crystal; symmetry; method; result; measured
FeSr2O4; C2/m; r2SCAN+U; "density 4.40 g/cm³; signed distance to the hull of all other phases (positive above) 205 meV/atom"; -
CuBS2; C222; DFT-r2SCAN; formation energy from the elements -0.42 eV per atom; -
AgI; F-43m; HSEsol; V/N 34.3 A^3/atom; volume = 34.31 Å³/atom (diffraction)
Na2CuAuBr6; P1; r2SCAN+rVV10; V/N 27.3 A^3/atom; -